* Y2AgTl (Fm-3m), (111) face: r2SCAN E_surf 1.06 J m-2
* Zn4TeSe3 (Pmm2), (010) surface, slab: large: the study of adsorption in HSE06 (starting from r2SCAN+rVV10's structures) CO adsorption energy (HSE06) -0.34 eV
* La3Ge5 (Fdd2), (111) face: r2SCAN E_surf 0.88 J m-2
* BiInSe3 (R3m), neutral Se vacancy: r2SCAN+rVV10 change in net magnetic moment per vacancy 0.00 Bohr magnetons
* Y2Rh2Zn (Immm): r2SCAN+rVV10 ρ_calc 7.62 g/cm³, signed distance to the hull of all other phases (positive above) -9 meV/atom, atomization energy per atom 5.20 eV per atom, density of states at the Fermi level 0.49 per eV per atom
* HT-TiPtGe (Pnma), (112) face: r2SCAN E_surf 1.63 J m-2
* Tl3HgBr5 (I4/mcm), (112) face: r2SCAN E_surf 0.13 J m-2
* Fe5Ni2 (I4/mmm): r2SCAN mean energy for a set of vacant lattice sites 1.53 eV
* BaAlO(BO3) (P21/c): r2SCAN net magnetization 0.00 μB/atom
* CaIn2S4 (Pnma): r2SCAN+rVV10 volume per atom 21.4 Å³ per atom; vs experiment: CaIn2S4 (Fd-3m): volume = 22.33 Å³/atom (diffraction)
* K2Pb2O3 (I2_13): G₀W₀@r2SCAN (with r2SCAN's spin-orbit coupling added) minimum vertical band gap from one-shot GW with spin-orbit coupling 2.32 eV, calculated G0W0+SOC direct–fundamental gap difference 0.02 eV
* L12 Pd3Sn (Pm-3m), (111) face: r2SCAN+rVV10 E_vac − EF 4.76 eV
* HoAlO3 perovskite: HSE06 (remark: 4f moments left out) net magnetization 0.00 μB/atom
* Ag2Ta4O11 (R-3c): r2SCAN depth of the in-gap state of the self-trapped hole 1.73 eV, energy gain upon hole self-trapping 0.73 eV, energy level above the VBM of a hole self-trapped on O 0.00 eV
* CaSnSe2 (R-3m), (10-14) face: r2SCAN+rVV10 E_surf 0.41 J m-2
* Y3Ir3Al (Cmcm): r2SCAN volume per atom 20.6 Å³ per atom